Simulation summary

| crystal | symmetry | case | experimental value | method | remark | result |
|---|---|---|---|---|---|---|
| rhombohedral chromium(III) sulfide (Cr$_{2}$S$_{3}$) | R-3, rhombohedral | - | band gap = 0.98 eV (powder, UV-Vis absorption), ordered moment = 1.72 μB (β, for Cr, 4.2 K, Cr I site) | PBE0 | - | theoretical widest DOS gap near the Fermi level E$_{F}$ 1.989 eV; theoretical ε(lowest unoccupied) − ε(highest occupied) 1.989 eV; maximum local spin moment 2.881 μ_B |
| monoclinic VTiSi$_{4}$(001) | P2/c, monoclinic | slab thickness = 6.1 Å | - | DFT (PBE) | - | specific surface energy 2.3 J m-2 |
| cubic ZnMg$_{3}$O$_{4}$ | Pm-3m, cubic | aluminum-for-zinc substitution, 1/8 substitution | - | r²SCAN+rVV10 | - | theoretical widest DOS gap near the Fermi level E$_{F}$ 2.877 eV; theoretical ε(lowest unoccupied) − ε(highest occupied) 0.000 eV |
| orthorhombic PbCs$_{2}$O$_{3}$ | Cmcm, orthorhombic | - | - | HSE06@PBE | - | theoretical widest DOS gap near the Fermi level E$_{F}$ 3.080 eV; theoretical ε(lowest unoccupied) − ε(highest occupied) 3.080 eV |
| trigonal Al$_{5}$GaN$_{6}$(10-10) | P31m, trigonal | slab thickness = 4.7 Å | - | DFT (PBE) | - | specific surface energy 2.3 J m-2 |
| tetragonal Al$_{6}$CuPt$_{2}$ | I4/mmm, tetragonal | - | - | DFT (PBE) | - | cell parameter a 4.160 Å; c-axis lattice parameter 17.77 Å; density ρ 6.649 g/cm^3; average nearest-neighbor distance ⟨d$_{NN}$⟩ 2.543 Å; minimum atomic pair distance r$_{min}$ 2.522 Å |
| trigonal Zn$_{3}$Hg$_{3}$Te$_{5}$Se | P31m, trigonal | - | - | DFT (PBEsol) | - | theoretical band gap 0.0 eV |
| alpha-cristobalite silica | - | - | a = 4.978, c = 6.948 Å (single crystal, single-crystal X-ray diffraction), density = 2.3 g/cm³ (low cristobalite, 296 K) | DFT (PBE) | - | cell parameter a 5.083 Å; c-axis lattice parameter 7.098 Å; density ρ 2.176 g/cm^3; average nearest-neighbor distance ⟨d$_{NN}$⟩ 1.626 Å; minimum atomic pair distance r$_{min}$ 1.626 Å |
| monoclinic Ge$_{2}$SSe | P2$_{1}$/m, monoclinic | two-dimensional crystal, 1L | - | rev-vdW-DF2 | - | average nearest-neighbor distance ⟨d$_{NN}$⟩ 2.468 Å; thickness t measured between outermost atomic centres 2.504 Å; cell parameter a 3.831 Å; lattice constant b 4.283 Å |
| monoclinic Cu$_{6}$KRbS$_{4}$ | Cm, monoclinic | - | - | PET-MAD-S 1.6 (machine-learned potential) | - | formation energy from the elements -0.6 eV atom⁻¹ |
| trigonal Pb$_{3}$S$_{2}$Se(11-20) | P-3m1, trigonal | slab thickness = 6.3 Å | - | DFT (PBEsol) | - | average nearest-neighbor distance ⟨d$_{NN}$⟩ 2.871 Å; slab thickness between the outermost nuclei 4.203 Å; minimum atomic pair distance r$_{min}$ 2.843 Å |
| PdNi2 | Immm | (100) surface, 5.3 Å film | - | PET-OMat-S (machine-learned potential) | - | specific surface energy 2.0 J m-2 |
| tetragonal Al$_{6}$TaTi | P4/mmm, tetragonal | neutral vacancy on the titanium sublattice, 32-atom supercell, referenced to the pure elements | - | DFT-LDA | doubtful: it includes the strain energy of another functional's geometry | defect formation enthalpy ΔH$_{f}$ 2.8 eV |
| orthorhombic Sn$_{4}$Ag$_{6}$CdLi$_{5}$ | Fmm2, orthorhombic | - | - | PET-MAD-S 1.6 (machine-learned potential) | - | G$_{VRH}$ 20.12 GPa; E$_{Hill}$ 53.69 GPa; max. Γ phonon freq. (computed cell) 333.2 1/cm |
| TiTa3C3 | R3m | - | - | PET-MAD-S 1.6 (machine-learned potential) | - | formation energy from the elements -0.8 eV atom⁻¹ |
| rhombohedral Sn$_{2}$Ge$_{3}$Si$_{3}$ | R3m, rhombohedral | gallium-for-germanium substitution (next to 1 Si and 3 Sn), with 8.33% gallium | - | DFT (PBEsol) | - | cell parameter a 4.079 Å; c-axis lattice parameter 40.60 Å; ⟨d$_{NN}$⟩ (dopant site, 4-fold coordination) 2.515 Å; volume change per atom -0.249 % |
| monoclinic GaIn$_{3}$Se$_{4}$ | Pm, monoclinic | two-dimensional crystal, 1L | - | r²SCAN+D3(BJ) | doubtful | CBM depth below vacuum 4.3 eV |
| rhombohedral Li$_{4}$NI | R-3m, rhombohedral | - | - | DFT-LDA | - | theoretical widest DOS gap near the Fermi level E$_{F}$ 1.713 eV; theoretical ε(lowest unoccupied) − ε(highest occupied) 1.713 eV |
| CoCu | P-6m2 | - | - | DFT (PBEsol) | without LO-TO splitting | maximum zone-center phonon frequency (no LO-TO splitting) 279 1/cm |
| In4AsN3 | P-43m | neutral F interstitial, 32-atom cell | - | DFT (PBE) | - | theoretical ε(lowest unoccupied) − ε(highest occupied) 0.000 eV |
| rhombohedral GaInO$_{3}$ | R32, rhombohedral | tin-for-indium substitution, 1/8 substitution | - | DFT (PBE) | - | cell parameter a 5.359 Å; c-axis lattice parameter 14.18 Å; ⟨d$_{NN}$⟩ (dopant site, 6-fold coordination) 2.133 Å; volume change per atom 0.938 % |
| SrMgF4 | Cmc21 | (010) surface, 7.4 Å film | - | PBE0@PBE | - | ionization energy 10.3 eV |
| Ga2S3 | R-3c | (11-20) surface, 9.3 Å film | bulk Ga2S3 (Cc): band gap = 3.2 eV | HSE06@PBE | - | theoretical direct band gap 1.478 eV |
| ordered TiMo0.5W0.5Fe4 | P3m1 | - | - | optB88-vdW | doubtful: it includes the strain energy of another functional's geometry | formation energy from the elements -0.2 eV atom⁻¹ |